DFT results

[MACE-MPA-0 (machine-learned potential)] TaNi4Cu in #216: longitudinal sound velocity v_l (polycrystalline) = 5.770 km/s, v_t (polycrystal) = 3.074 km/s, θ_D from the mean sound velocity = 444.2 K
[hybrid DFT (HSE06)] AlCu in #191, +2.4% [1-100] uniaxial strain (remark: doubtful): energy relative to the unstrained structure = 2.500 meV atom⁻¹
[r²SCAN+rVV10] Li2TlAlSe2S2 in #5: computed smallest direct gap = 1.517 eV
[mBEEF] CaNiMnGe2 in #119: magnetic moment = 0.7 μB per atom
[SevenNet-0 (machine-learned potential)] hexagonal MnCoGe in P63/mmc, +3% uniaxial strain along [11-20], other dimensions held (remark: without LO-TO splitting): highest phonon wavenumber at q = 0 (without LO–TO splitting) = 239 cm^-1
[hybrid DFT (HSE06)] Mo3TiC4 in Cmmm, on the lattice of Nb3TiC4: DOS near E_F (about ±0.2 eV) = 0.450 states/eV per atom
[DFT (r2SCAN)] TiZn2Ge in #123: ρ = 7.099 g/cm³, mean NN distance = 2.698 Å, unit-cell parameter a = 3.815 Å, unit-cell edge length c = 4.037 Å, average distance from the Ti site to its 12 nearest neighbors = 2.751 Å
[PBEsol+SOC] Sr2Fe2OS2F2 in #139: DOS near E_F (about ±0.2 eV) = 0.476 states/eV per atom, maximum spin magnetic moment on a single atom = 3.356 Bohr magnetons, largest magnitude of the atomic orbital moment μ_L = 0.052 Bohr magnetons [observed: ordered moment = 3.3 μB (for Fe, 12 K, neutron powder diffraction)]
[hybrid DFT (HSE06)] BaLaCuS2Se in #63: formation enthalpy = -1.9 eV/atom
[DFT (PBEsol)] Sc2InY2N5 in #12 (remark: doubtful): average high-frequency dielectric constant = 9.970, orientation-averaged phonon thermal conductivity at room temperature = 6.010 W/m-K, average lattice thermal conductivity of the isotopically pure crystal at room temperature = 6.012 W/m-K, orientationally averaged refractive index in the long-wavelength limit = 3.158
[PET-MAD-S 1.6+D3(BJ) (machine-learned potential)] HgB2C8N8 in P-3m1, -3% biaxial strain in the (0001) plane: energy relative to the unstrained structure = 2.790 meV atom⁻¹, average in-plane stress (tensile positive) = -0.890 GPa
[DFT (r2SCAN)] L12 Ni3Co in Pm-3m, +2.4% biaxial strain in the (001) plane (remark: doubtful: the cells may be in different spin or electronic states, so their differences needn't come from the stated change; without LO-TO splitting): highest phonon wavenumber at q = 0 (without LO–TO splitting) = 305 cm^-1
[LMBJ] H3S2 in #1: computed electronic band gap = 5.1 eV
[DFT (PBEsol)] La4O4BrClI2 in I4mm (remark: doubtful: it relaxed to a cell whose proportions differ from the given one's by over 8%): V/N = 23 Å³ per atom
[DFT (PBEsol)] ordered Cs0.5K0.5NaS in #99: elastic stiffness c13 = 19.24 GPa, elastic stiffness c33 = 34.36 GPa, elastic stiffness c44 = 7.88 GPa, Poisson's ratio (Voigt–Reuss–Hill average) = 0.308, longitudinal sound velocity v_l (polycrystalline) = 3.675 km/s, v_t (polycrystal) = 1.935 km/s
[SG4] Rb3AuBr2 in #71 (remark: doubtful): CBM effective mass = 0.64 m_e